DFT results

We ran DFT (PBE) on RuNbBa₂O₆ [Fm-3m] and found that its density of states within about 0.2 eV of the Fermi level is 0.344 states/eV per atom, its spin polarisation near the Fermi level is -84.86 % and its largest spin moment on one atom is 0.761 μB. When SnVS₄ [Cmmm] (on the lattice of NbSnS4) is calculated with PW91, the density of states within about 0.2 eV of the Fermi level is 0.557 states/eV per atom, the spin polarisation near the Fermi level is 77.00 % and the largest spin moment on one atom is 1.463 μB. We ran DFT (PBEsol) on In₄Ni [I4/mmm] and found that its density of states within about 0.2 eV of the Fermi level is 0.449 states/eV per atom. When zinc-blende FeN [F-43m] (+0.5% biaxial strain in the (001) plane) is calculated with DFT (PBE), the density of states within about 0.2 eV of the Fermi level is 0.654 states/eV per atom, the mean Fermi velocity is 3.647 10⁵ m/s, the energy relative to the unstrained cell is 0.336 meV/atom and the mean in-plane stress, positive in tension is 1.202 GPa. We ran DFT (PBE) on VZrC₂ [R-3m] and found that its density of states within about 0.2 eV of the Fermi level is 0.440 states/eV per atom and its mean Fermi velocity is 4.045 10⁵ m/s. We ran r2SCAN meta-GGA on FeGa2Te4 [P-42m] (+1% biaxial strain in the (001) plane) (remark: not the ground state) and found that its density of states within about 0.2 eV of the Fermi level is 0.036 states/eV per atom, its spin polarisation near the Fermi level is -33.22 % and its largest spin moment on one atom is 3.252 μB. We ran WC on a sheet of TiMoSeTe3 and found that its density of states within about 0.2 eV of the Fermi level is 0.609 states/eV per atom. When ReMoS₂Te₂ [P-6m2] is calculated with PBE+D3(BJ), the density of states within about 0.2 eV of the Fermi level is 0.444 states/eV per atom. When NbHfSe₄ [C2/m] is calculated with optB86b-vdW, the density of states within about 0.2 eV of the Fermi level is 0.425 states/eV per atom. When MnTe [P6₃/mmc] (+6.75% shear strain between [11-20] and [0001]) is calculated with DFT (PBEsol) (remark: doubtful), the density of states within about 0.2 eV of the Fermi level is 0.354 states/eV per atom. When AuLa [Cmcm] (+2.25% shear strain between [100] and [001]) is calculated with DFT (PBEsol), the density of states within about 0.2 eV of the Fermi level is 0.727 states/eV per atom, the mean Fermi velocity is 4.352 10⁵ m/s, the energy relative to the unstrained cell is 1.131 meV/atom and the shear stress is 0.638 GPa. As measured, Co0.5Pd0.5 (alloy, Fm-3m) has an ordered moment of 1.97 μB (for Co, magnetic diffuse neutron scattering). When PdCo [P3m1] is calculated with AM05, the density of states within about 0.2 eV of the Fermi level is 0.933 states/eV per atom, the spin polarisation near the Fermi level is -67.65 % and the largest spin moment on one atom is 1.914 μB. Measurements on PdFe (P4/mmm) find an ordered moment of 3.01 μB (for Fe, extrapolated from room temperature to 0 K, by neutron diffraction). We ran DFT-LDA on L10 PdFe [P4/mmm] and found that its density of states within about 0.2 eV of the Fermi level is 0.635 states/eV per atom, its mean Fermi velocity is 4.727 10⁵ m/s, its spin polarisation near the Fermi level is -52.59 % and its largest spin moment on one atom is 2.725 μB. We ran DFT (PBEsol) on GaAgPtCd [F-43m] and found that its density of states within about 0.2 eV of the Fermi level is 0.334 states/eV per atom and its mean Fermi velocity is 10.05 10⁵ m/s. We ran WC on ordered Sn₀.₂₅Si₀.₂₅Ge₀.₅ [R3m] (remark: doubtful) and found that its density of states within about 0.2 eV of the Fermi level is 0.054 states/eV per atom. When SbTe [Fm-3m] is calculated with LDA (VWN), the density of states within about 0.2 eV of the Fermi level is 0.664 states/eV per atom and the mean Fermi velocity is 13.39 10⁵ m/s. When SnCdAu₂O₄ [P4mm] is calculated with optB88-vdW, the density of states within about 0.2 eV of the Fermi level is 0.253 states/eV per atom. When ordered Ta₁.₅Nb₁.₅Pb [R32] is calculated with DFT (PBEsol), the density of states within about 0.2 eV of the Fermi level is 1.141 states/eV per atom. When Pb2Sn2O5Te [I422] (at 2 GPa) is calculated with r2SCAN meta-GGA, the density of states within about 0.2 eV of the Fermi level is 0.147 states/eV per atom. We ran DFT (PBEsol) on a 2D sheet of SnVSe₄ (+1.6% biaxial strain in its plane) and found that its density of states within about 0.2 eV of the Fermi level is 0.464 states/eV per atom, its energy relative to the unstrained cell is 4.137 meV/atom and its mean in-plane stress, positive in tension is 1.167 N/m. We ran DFT (PBEsol) on a 2D sheet of TiSe₂ (+2% biaxial strain in its plane) (remark: doubtful) and found that its density of states within about 0.2 eV of the Fermi level is 0.267 states/eV per atom. When a 2D sheet of VSe₂ (-1% uniaxial strain along a shortest lattice vector) is calculated with DFT (PBE) (remark: not the ground state; doubtful), the density of states within about 0.2 eV of the Fermi level is 0.511 states/eV per atom, the spin polarisation near the Fermi level is -16.24 % and the largest spin moment on one atom is 0.691 μB. We ran DFT (PBE) on VNbN2 [P63/mmc] and found that its density of states within about 0.2 eV of the Fermi level is 0.304 states/eV per atom. We ran DFT (PBEsol) on Bi₂VSr [I4/mmm] (-1% biaxial strain in the (001) plane) and found that its density of states within about 0.2 eV of the Fermi level is 0.628 states/eV per atom, its spin polarisation near the Fermi level is 35.79 %, its largest spin moment on one atom is 2.458 μB, its energy relative to the unstrained cell is 1.484 meV/atom and its mean in-plane stress, positive in tension is -0.699 GPa. When WVCP [R3m] is calculated with RPBE, the density of states within about 0.2 eV of the Fermi level is 0.525 states/eV per atom and the mean Fermi velocity is 3.415 10⁵ m/s. We ran r2SCAN+rVV10 on Cr₂PBr₂I [Pmm2] and found that its density of states within about 0.2 eV of the Fermi level is 0.263 states/eV per atom, its spin polarisation near the Fermi level is 100 % and its largest spin moment on one atom is 3.419 μB. When Ti₃ScC₄ [Cmmm] is calculated with DFT (PBE), the density of states within about 0.2 eV of the Fermi level is 0.271 states/eV per atom. When SnSi₄CGe₄ [Cm] is calculated with PBEsol+SOC, the density of states within about 0.2 eV of the Fermi level is 0.077 states/eV per atom. We ran DFT (PBE) on CSi₇ [Cm] and found that its density of states within about 0.2 eV of the Fermi level is 0.052 states/eV per atom. Experiment gives Fe4N (γ' antiperovskite, Pm-3m) an ordered moment of 2.98 μB (for Fe, corner site Fe I). We ran AM05 on Fe4N [P-43m] and found that its density of states within about 0.2 eV of the Fermi level is 1.300 states/eV per atom, its spin polarisation near the Fermi level is -42.77 % and its largest spin moment on one atom is 2.160 μB. When Nb6AlIn [Pm-3] is calculated with DFT (PBEsol), the density of states within about 0.2 eV of the Fermi level is 1.504 states/eV per atom. Measurements on CoFe (Pm-3m) find an ordered moment of 2.8 μB (for Fe, ordered alloy, approximate, neutron diffraction and magnetization). When B2 CoFe [Pm-3m] is calculated with DFT (PBE), the density of states within about 0.2 eV of the Fermi level is 0.724 states/eV per atom, the mean Fermi velocity is 3.877 10⁵ m/s, the spin polarisation near the Fermi level is -57.72 % and the largest spin moment on one atom is 2.733 μB.